Formula; Symmetry; Case; Functional; Remark; Result; expt.
orthorhombic ordered YPt5Al1.5Ga0.5; Amm2; -; GGA-PBEsol; -; "electronic density of states near the Fermi level (within about 0.4 eV) 0.238 states/eV per atom; excess enthalpy over a mechanical mixture of I4/mmm YPt5Al2 and I4/mmm YPt5Ga2 -0.066 meV/atom"; -
rhombohedral ordered Mg0.5Cd0.25Zn0.25Te; R3m; -; GGA-PBEsol; -; mean atomic volume 32.1 Å3/atom; -
Mg3Y2Cu; R-3m; Lu substituting for Y, 1 in 8; HSE; -; substitutional energy 0.10 eV; -
TaSn; -; (001) thin film, with a thickness of about 11 Å; HSE; -; electronic density of states near the Fermi level (within about 0.2 eV) 0.335 states/eV per atom; -
monoclinic Ta4WTe10; Cm; neutral vacant Te site (site 10 of 10), 45 atoms per supercell; r2SCAN+rVV10; -; electronic density of states near the Fermi level (within about 0.4 eV) 0.669 states/eV per atom; -
BiNbO4; I41/a; -; SevenNet-0 (machine-learned potential); -; mean atomic volume 13.8 Å3/atom; BiNbO4 (P-1): volume = 13.55 Å³/atom (diffraction)
tetragonal AgCu4(101) slab; P4/nmm; film thickness 10.7 Å; GGA-PBEsol; -; "average nearest-neighbor distance 2.483 angstrom; film thickness t from the outermost nuclear positions 9.862 angstrom; minimum atomic pair distance r_min 2.417 angstrom"; -
tetragonal Ta8Cr; I4/mmm; -; r²SCAN; -; mean atomic volume 17.3 Å3/atom; -
monoclinic In2GeTe6; C2/c; -; r²SCAN; -; bulk modulus 12 GPa; -
MgY4AuZn2; R-3m; neutral Y-on-Mg antisite, 32-atom cell; vdW-DF2; -; electronic density of states near the Fermi level (within about 0.4 eV) 0.973 states/eV per atom; -
MgSc3Ru2; P4/mmm; Ir substituting for Ru, 1 in 8; GGA-PBEsol; -; electronic density of states near the Fermi level (within about 0.4 eV) 0.526 states/eV per atom; -
orthorhombic Mg2MnGaN4(110) slab; Pmn21; film thickness 8.5 Å; SCAN; -; magnetic moment per atom 0.25 μ_B/atom; -
hexagonal Mn7P4; P-6m2; -; r²SCAN; -; theoretical electronic band gap 0.00 eV; -
orthorhombic SrNiO3(001) slab; Pnma; film thickness 10.7 Å; HSE; doubtful; electron affinity 6.37 eV; -
orthorhombic Pb3SnS4; Amm2; neutral S on the Pb site (site 1 of 2), 24 atoms per supercell; TASK; -; "total magnetic moment per cell 2 Bohr magnetons; largest single-site spin moment (m_max) 0.587 Bohr magnetons"; -
In3GaTeSe3; R3m; Si substituting for Ga, 1 in 4; r2SCAN+D3(BJ); -; "unit cell dimension a 4.049 angstrom; lattice parameter c 50.43 angstrom; average distance from the impurity site to the 4 nearest atoms 2.452 angstrom; volume change per atom 0.412 %"; -